Simulation summary

Compound & Space group & System & Functional & Remark & Result & experiment \\
\hline
Ti$_2$Mo$_2$Ru & I4/mmm, no. 139 & - & mBEEF & - & cell volume per atom 15.0 Å^3/atom & - \\
SrAg$_6$F$_8$ & R$\bar{3}$, no. 148 & +3% uniaxial strain along [1-100] & PBEsol & - & cell volume per atom 15.3 Å^3/atom & - \\
Zr$_2$Ti$_3$VO$_2$ & Imm2, no. 44 & - & PBEsol+U & - & calculated band gap E$_g$ 0.00 eV & - \\
ScAlCO & P6$_3$mc, no. 186 & - & PBEsol & - & cell volume per atom 11.5 Å^3/atom & ScAlCO (R-3m): volume 11.55 Å³/atom (293 K, diffraction) \\
Ga$_2$AlPAs$_2$ & P3m1, no. 156 & - & PBEsol & - & formation energy per atom -0.39 eV atom⁻¹ & - \\
carborundum (SiC) & P3m1, no. 156 & -1.5% biaxial strain in the (11-20) plane & r2SCAN+D3(BJ)-ATM & - & cell volume per atom 10.0 Å^3/atom & unstrained SiC (R3m): volume 10.33 Å³/atom (diffraction) \\
Ga$_7$P$_6$Sb & R3m, no. 160 & - & r2SCAN+D4 & - & calculated minimum direct energy gap 0.259 eV & - \\
LiNbO3-type MgTiO3 & R3c & -1% biaxial strain in the (10-10) plane & PBEsol & - & lowest optical-branch frequency at the BZ center (negative for an imaginary mode) 242.5 cm⁻¹; ⟨ε$_∞$⟩ 5.183; zero-frequency electronic refractive index (directional average) 2.276 & unstrained MgTiO3 (geikielite (hexagonal), R-3): refractive index 2.19 (mean index) \\
Ca$_2$SnGeSe$_4$ & P2/m, no. 10 & -0.75% biaxial strain in the (001) plane & PBEsol & - & calculated minimum direct energy gap 0.894 eV & - \\
ordered Ir$_2$Ge$_{0.5}$Si$_{0.5}$ & P4/mmm, no. 123 & on the lattice of Ni4GeSi & MACE-MPA-0 (machine-learned potential) & doubtful: it relaxed to a cell whose proportions differ from the given one's by over 8%; without LO-TO splitting & highest Γ-point phonon frequency 489 cm⁻¹ & - \\
barium triselenide (BaSe$_3$) & Pc, no. 7 & - & PBEsol & without LO-TO splitting & highest Γ-point phonon frequency 252 cm⁻¹ & - \\
ordered CdS$_{0.25}$Se$_{0.25}$Te$_{0.5}$ & P3m1 & - & Stillinger-Weber (force field) & - & lowest optical-branch frequency at the BZ center (negative for an imaginary mode) 41.74 cm⁻¹ & - \\